{"formula": "tetragonal TaSbRh6", "sg": "P4/mmm", "case": "-3.6% uniaxial strain along [110], other dimensions held", "xc": "HSE06 hybrid DFT", "calculated bandgap [eV]": 0.00}
{"formula": "hexagonal In4Pd2GaAl", "sg": "P-6m2", "xc": "r2SCAN meta-GGA", "calculated bandgap [eV]": 0.00}
{"formula": "hexagonal BaFe2Si", "sg": "P6_3/mmc", "xc": "PBEsol+DMFT", "calculated bandgap [eV]": 0.00}
{"formula": "Pb2Hg3SSe4", "sg": "R3m", "xc": "HSE06 hybrid DFT", "remark": "doubtful: the cells may differ in a second way, such as a distortion that only some of them made, so their differences needn't come from the stated change", "calculated bandgap [eV]": 1.00}
{"formula": "MnPd2Al4", "sg": "R-3m", "case": "on the lattice of MnNi2Al4", "xc": "HISS", "calculated bandgap [eV]": 0.00}
{"formula": "Sc5PdGa4", "sg": "P4/mmm", "xc": "HSE06 hybrid DFT", "calculated bandgap [eV]": 0.00}
{"formula": "LiLa2FeO6", "sg": "R-3", "case": "-0.75% uniaxial strain along [0001]", "xc": "HSE06 hybrid DFT", "remark": "not the ground state", "calculated bandgap [eV]": 2.61}
{"formula": "MgZnSe2", "sg": "Pmc21", "xc": "HSE06 hybrid DFT", "calculated bandgap [eV]": 2.95}
{"formula": "Hf3TiO8", "sg": "P-4m2", "xc": "DFT (PBEsol)", "calculated bandgap [eV]": 2.32}
{"formula": "orthorhombic Pb2ScBiSn2O9", "sg": "Cmmm", "case": "on the lattice of Ba2ScBiSn2O9", "xc": "OFR2", "calculated bandgap [eV]": 1.88}
{"formula": "Mn2Ir2Co2GaSi", "sg": "P-4m2", "case": "+0.75% biaxial strain in the (001) plane", "xc": "PBEsol+DMFT", "calculated bandgap [eV]": 0.00}
{"formula": "monoclinic SnGe12C3", "sg": "Pm", "xc": "GFN1-xTB (tight binding)", "calculated bandgap [eV]": 0.00}
{"formula": "Mg4TiSnO8", "sg": "P-1", "xc": "HSE06 hybrid DFT", "calculated bandgap [eV]": 4.29}
{"formula": "rhombohedral Pb3HgTe4", "sg": "R-3m", "xc": "HSE06 hybrid DFT", "calculated bandgap [eV]": 0.38}
{"formula": "PbTeWO6", "sg": "P3", "xc": "DD-r2SCANH", "calculated bandgap [eV]": 4.62}
{"formula": "monoclinic Pt2Ni3B2", "sg": "C2/m", "case": "at 3 GPa", "xc": "r2SCAN meta-GGA", "calculated bandgap [eV]": 0.00}
{"formula": "Sr2PtCoSi2", "sg": "P-4m2", "xc": "MS-PBEl", "calculated bandgap [eV]": 0.00}
{"formula": "Na3Ba3Sb2Bi", "sg": "P-62m", "case": "+3.6% shear strain between [11-20] and [0001]", "xc": "BLYP", "calculated bandgap [eV]": 0.70}
{"formula": "Na2Se", "sg": "Pn-3m", "xc": "r2SCAN meta-GGA", "calculated bandgap [eV]": 1.85}
{"formula": "NiMoF6", "sg": "R-3", "case": "+2.4% uniaxial strain along [0001]", "xc": "evGW@r2SCAN", "calculated bandgap [eV]": 4.40}
{"formula": "Mn2FePtNi8", "sg": "Cm", "case": "+1.6% biaxial strain in the (100) plane, other dimensions held", "xc": "HSE06 hybrid DFT", "calculated bandgap [eV]": 0.00}
{"formula": "monoclinic NbMoRu2Co2", "sg": "Cm", "xc": "DFT (PBEsol)", "calculated bandgap [eV]": 0.00}
{"formula": "rhombohedral In2PbZrO6", "sg": "R3", "xc": "DFT (PBEsol)", "calculated bandgap [eV]": 2.31}
{"formula": "monoclinic Sn2ZnO2Cl2", "sg": "C2/m", "xc": "r2SCAN meta-GGA", "calculated bandgap [eV]": 2.49}
{"formula": "tetragonal Lu2CoGa8", "sg": "P4/mmm", "xc": "DFT-LDA", "calculated bandgap [eV]": 0.00, "experiment": "band gap = 0 eV (a metal, no gap)"}
{"formula": "orthorhombic BaSrTi2O6", "sg": "Pmm2", "xc": "vdW-DF-cx", "calculated bandgap [eV]": 2.17, "experiment": "Ba0.5Sr0.5TiO3 (alloy, Pm-3m): optical gap = 3.2 eV (film, spin-coated at 8000 rpm on Si, annealed at 850 C, Tauc plot from reflectance)"}
{"formula": "monoclinic C28H32ZnO9", "sg": "C2", "xc": "DFT-LDA", "calculated bandgap [eV]": 2.78}
{"formula": "cubic HfNbF6", "sg": "Fm-3m", "xc": "r2SCAN+SOC", "remark": "doubtful: a missing or small moment may come from starting with too little spin, or none", "calculated bandgap [eV]": 0.00}
{"formula": "orthorhombic IrTl2BiO8", "sg": "Cmmm", "xc": "rSCAN", "calculated bandgap [eV]": 0.00}
{"formula": "tetragonal Nb5Se4", "sg": "I4/m", "case": "+3% biaxial strain in the (110) plane", "xc": "HSE06 hybrid DFT", "calculated bandgap [eV]": 0.00, "experiment": "unstrained Nb5Se4 (I4/m): band gap = 0 eV (a metal, no gap)"}
{"formula": "monoclinic Cd4Zn2S3Te3", "sg": "Cm", "case": "+1% biaxial strain in the (001) plane", "xc": "evGW0@r2SCAN", "calculated bandgap [eV]": 1.25}
{"formula": "trigonal Mo3Se4Te2", "sg": "P3m1", "xc": "rev-vdW-DF2", "calculated bandgap [eV]": 0.50}